Calculated properties

1. AgAl3 (Cmmm): SevenNet-l3i5 (machine-learned potential) volume 16.8 Å³/atom
2. cubic niobium-tin (Pm-3m, #221): r²SCAN volume 18.7 Å³/atom; vs expt.: Nb3Sn (Pm-3n): volume 18.49 Å³/atom (diffraction)
3. hexagonal TaNb$_2$N$_3$ (tantalum niobium nitride) (P-6m2, #187), +1.5% (0001) biaxial strain: PBEsol volume 10.9 Å³/atom
4. monoclinic ordered AlSe$_{0.5}$S$_{0.5}$ (Cm, #8): PBEsol+D3(BJ) volume 22.3 Å³/atom
5. monoclinic ordered Ta$_{0.4}$Nb$_{0.6}$N (C2/m, #12): PBEsol volume 10.5 Å³/atom
6. NbV3O8 (Cm): MACE-MPA-0 (machine-learned potential) volume 12.7 Å³/atom
7. orthorhombic VNbS$_4$ (vanadium niobium sulfide) (Pmma, #51): r²SCAN volume 27.4 Å³/atom
8. TaSiGe2 (P-4m2): PBE volume 24.0 Å³/atom
9. tetragonal Ni-Ag-Pt compound NiAgPt$_2$ (P4/mmm, #123): LDA volume 14.0 Å³/atom
10. B8 beryllium telluride: PET-OMAD-S (machine-learned potential) volume 18.7 Å³/atom
11. orthorhombic Cu-Mn-Sn compound Cu$_2$MnSn (Cmcm, #63): PBEsol volume 14.2 Å³/atom; vs expt.: Cu2MnSn (Fm-3m): volume 14.72 Å³/atom (diffraction)
12. monoclinic Ru-Co compound Ru$_2$Co (C2/c, #15): LDA volume 12.0 Å³/atom